1. V₆TcRu(116) surface (space group I4/mmm): r2SCAN meta-GGA surface energy σ 3.24 J/m2
2. WPt₃ (space group P-6m2): r2SCAN meta-GGA magnetic moment per atom 0.00 μ_B/atom
3. LiThCu4 (space group F-43m), (111) surface: r2SCAN meta-GGA (remark: on the Cu side of (111), C next to Th, H to Cu and Th) kinetic barrier to dissociative adsorption of CH₄ gas with the r2SCAN meta-GGA 0.60 eV, energy barrier for CH₄ dissociation from the molecularly adsorbed state (r²SCAN) 0.78 eV, transition-state energy E_TS for dissociative adsorption of CH₄ (r²SCAN) 0.60 eV
4. Ba₄Zn₅As₄O₃(210) surface (space group Pmna): r2SCAN meta-GGA surface energy σ 0.70 J/m2
5. Zn₂SF₂ (space group P4₂/nmc): r2SCAN meta-GGA high-frequency dielectric constant ε_∞ (r2SCAN) 3.76
6. Sr4GeSi3O8(OH)8 (space group P1): a search for surface states (r2SCAN) (remark: may differ on a face or cut of like energy) calculated intrusion of empty surface bands into the bulk gap 0.05 eV, calculated band gap narrowing due to occupied surface states 0.71 eV, calculated energy range of the band gap covered by surface states 0.77 eV
7. Ca₂Mo₃O₈(001) surface (space group P-1): r2SCAN+U+rVV10 surface energy σ 1.11 J/m2
8. T-YTaO₄ (space group I4₁/a): r2SCAN meta-GGA cell volume per atom 12.3 Å³/atom; vs expt.: YTaO4 (P2/c): volume 12.25 Å³/atom (diffraction)
9. K₃Gd₃O₅NH (space group Cmc2₁): HSE06 hybrid DFT calculated smallest direct gap 4.63 eV, calculated E_g^SOC 4.61 eV
10. Cr₃C₁₄Te₆ (space group P-3): r2SCAN meta-GGA (remark: the magnetic order is undecided) largest atomic magnetic moment 2.99 μ_B, magnetization 0.22 T, abs(P(E_F)) 40 %, ferromagnetic stabilization energy relative to the lowest competing magnetic order 0.0 meV per magnetic atom
11. Mn₁₃V₂O₃₀ (space group R-3), scheme: MBD-FI, parts: layers: HSE06+MBD-FI (on r2SCAN+U+rVV10's structures) E_exf (HSE06+MBD-FI) 8.5 meV/Å²
12. KZnSiO₂(BO₃) (space group P2₁2₁2₁): r2SCAN meta-GGA bulk modulus B_0 42 GPa
13. KCaAgSnO₄(101) surface (space group P2₁/c): r2SCAN+rVV10 surface energy σ 0.80 J/m2
14. Mg2HgSn3I12 (space group P-1): HSE06 hybrid DFT formation enthalpy -0.72 eV atom⁻¹
15. BaIrGa₄(001) surface (space group Pmma): r2SCAN meta-GGA surface energy σ 0.67 J/m2
16. LaLuTeO₆ (space group P2₁2₁2₁): HSE06 hybrid DFT calculated smallest direct gap 5.16 eV
17. Na4Al3Ge3O12(NO2) (space group Cc): r2SCAN meta-GGA cell volume per atom 15.0 Å³/atom
18. BaCuScS₃ (space group Cmcm): r2SCAN meta-GGA formation enthalpy -1.89 eV atom⁻¹
19. BiInO₃ (space group Pnma): r2SCAN+rVV10 formation enthalpy -1.60 eV atom⁻¹
20. Al₈Cr₇Se₂₀ (space group R3m): r2SCAN+rVV10 (remark: the magnetic order is undecided) largest atomic magnetic moment 3.58 μ_B
21. Ti8CdB14Sb (space group Pmn21): r2SCAN meta-GGA magnetic moment per atom 0.00 μ_B/atom
22. InSb₂Se₃S₃ (space group P-3m1): r2SCAN+rVV10 formation enthalpy -0.28 eV atom⁻¹
23. CsHf₂PTe₂(0001) surface (space group P-3m1): r2SCAN+rVV10 surface energy σ 0.43 J/m2
24. Cd₃MoN₄ (space group I-42m): r2SCAN meta-GGA crystal density 6.69 g/cm³, energy relative to competing phases 132 meV atom⁻¹, cohesion energy 3.53 eV atom⁻¹